Computed values

Task: estimate the PET-OMAD-S (machine-learned potential) result for Pb3Hg2SSe4 in R3m.
Answer: formation energy -0.26 eV/atom

Task: estimate the optB88-vdW result for AgSb3 in R-3m.
Answer: density of states within about 0.2 eV of the Fermi level 0.552 states/eV per atom and mean Fermi velocity 9.387 10⁵ m/s

Q: What does DFT-HSE06 give for ordered InP0.25As0.5Sb0.25 in Pmm2?
A: The calculated smallest direct gap is 0.284 eV.

Q: What does DFT-PBEsol give for Al2NP in Pmc21 (-2% biaxial strain in the (010) plane) (remark: without LO-TO splitting)?
A: The highest zone-center phonon is 687 cm-1.

Q: What does DFT-HSE06 give for BaSrI2Cl2 in R3m (remark: doubtful)?
A: The electron effective mass is 0.75 m_e.

Task: estimate the r²SCAN+rVV10 result for MnZnO2 (manganese zinc oxide) in P-4m2.
Answer: density of states within about 0.4 eV of the Fermi level 0.130 states/eV per atom, spin polarisation near the Fermi level 97.29 %, largest spin moment on one atom 4.175 μB and energy of mixing from ZnO and MnO in the F-43m structure -14.61 meV/atom

Task: estimate the DFT-PBEsol result for SrPbSn2O6 in R3 (+0.8% uniaxial strain along [0001]) (remark: without LO-TO splitting).
Answer: highest zone-center phonon 584 cm-1

Task: estimate the DFT-HSE06 result for ordered In0.5Al0.5P0.5Sb0.5 in P2221.
Answer: volume 27.2 Å³/atom

Q: What does DFT (LDA) give for the Mg-Ti-Al compound Mg5TiAl2 in C222?
A: The formation energy is 0.03 eV/atom.

Task: estimate the DFT-HSE06 result for CuInSiSe4 in I-4.
Answer: electron effective mass 0.20 m_e

Task: estimate the HISS result for the Co-Ni-Cu-Sn compound Co2NiCu3Sn6 in R-3.
Answer: calculated band gap 0.00 eV

Task: estimate the DFT-r2SCAN result for HfMo2NbN4 in Pmm2.
Answer: volume 10.5 Å³/atom

Task: estimate the DFT-PBEsol result for ordered Cd0.5Zn0.5Se0.75Te0.25 in R3m.
Answer: elastic constant C13 35.94 GPa, elastic constant C33 94.11 GPa, elastic constant C44 16.77 GPa, Poisson's ratio (Hill average) 0.338, longitudinal speed of sound in a polycrystal 3.769 km/s and transverse speed of sound in a polycrystal 1.866 km/s

Q: What does OFR2 give for ordered AgGaS1.5Te0.5 in C2 (-0.75% biaxial strain in the (010) plane)?
A: The energy relative to the unstrained cell is 0.466 meV/atom and the mean in-plane stress, positive in tension is -0.452 GPa.

Task: estimate the MACE-MPA-0 (machine-learned potential) result for ordered In0.8Ga0.2P0.6Sb0.4 in R3m (remark: without LO-TO splitting).
Answer: highest zone-center phonon 312 cm-1

Q: What does DFT-PBEsol give for Ga4N2AsSb in Pmm2?
A: The formation energy is -0.03 eV/atom.

Q: What does DFT-r2SCAN give for MgZrN2 (magnesium zirconium nitride) in R-3m (+2% biaxial strain in the (0001) plane)?
A: The strain normal to the (0001) plane is -0.738 %.

Q: What does DFT-HSE06 give for HfZr3CN3 in Pmm2 (remark: doubtful: the k-mesh, or the interpolation on it, may be too coarse)?
A: The density of states within about 0.2 eV of the Fermi level is 0.256 states/eV per atom.

Q: What does DFT-r2SCAN give for the Ru-Ir compound Ru2Ir in P63/mmc?
A: The density is 15.90 g/cm³, the mean distance to the nearest neighbour is 2.635 Å, the lattice constant a is 2.712 Å, the lattice constant c is 12.93 Å and the mean distance from the Ir site to its 12 nearest neighbours is 2.702 Å.

Task: estimate the DFT-r2SCAN result for ordered Ta1.5Nb0.5Ni in Amm2.
Answer: volume 15.4 Å³/atom

Task: estimate the DFT-HSE06 result for MgGa2PbN4 in I-42m (on the lattice of MgGa2SnN4).
Answer: calculated smallest direct gap 1.819 eV

Q: What does MS-B86bl give for the Ti-Ag-Zn-Ga compound TiAgZnGa in Pmmm?
A: The volume is 15.8 Å³/atom.

In the lab, unstrained ZnS (4-layer polytype, P63mc) shows a volume of 19.81 Å³/atom (diffraction).
Task: estimate the r²SCAN+D3(BJ)-ATM result for ZnS (zinc sulfide) in P3m1 (+2% biaxial strain in the (10-10) plane).
Answer: volume 19.8 Å³/atom

Q: What does PET-OMat-S (machine-learned potential) give for the Ti-W-In compound Ti5WIn2 in I4/mmm?
A: The elastic constant C44 is 71.85 GPa, the Poisson's ratio (Hill average) is 0.306, the longitudinal speed of sound in a polycrystal is 4.826 km/s, the transverse speed of sound in a polycrystal is 2.552 km/s and the elastic Debye temperature is 324.2 K.